First-principles data

Experiment gives In0.5Al0.5P (alloy, F-43m) a smallest direct gap of 2.69 eV (film, 5 K). At the PBE level, CuPt-ordered In0.5Al0.5P (11-20) in R3m (10.1 Å film) shows a computed band-gap energy of 1.15 eV.